At the DFT-PBEsol level, europium disilicide (I4$_{1}$/amd) shows an electron spin polarization in an energy window around E$_{F}$ of 51.73 % and a largest on-site spin moment of 6.614 μ_B.

According to DFT-r2SCAN, lanthanum gallium nitride (LaGaN$_{2}$) (P3$_{1}$21) (under uniaxial strain of -2.4% in the [0001] direction) has a directionally averaged hole effective mass (harmonic mean) of 1.329 mₑ, an energy relative to the unstrained structure of 5.032 meV per atom and an applied uniaxial stress (σ > 0 for tension) of -4.348 GPa.

According to r2SCAN+D3(BJ), Sn$_{2}$Pt$_{3}$S$_{5}$Se$_{5}$ (P3m1) (under an applied pressure of 2 GPa) has a lattice parameter a of 3.668 angstrom, a lattice constant c of 26.54 angstrom, a density of 7.400 g/cm^3, an average nearest-neighbor distance ⟨d$_{NN}$⟩ of 2.509 angstrom, a smallest first-neighbour distance of sulfur of 2.420 angstrom and a largest S–ligand distance in the first coordination shell of 2.576 angstrom.

According to DFT-r2SCAN, the Rh-Sn compound RhSn$_{2}$ (Fm$\bar{3}$m) has a mean atomic volume of 21.3 Å³/atom. In experiments on RhSn2 (I4/mcm), the volume is 19.37 Å³/atom (diffraction).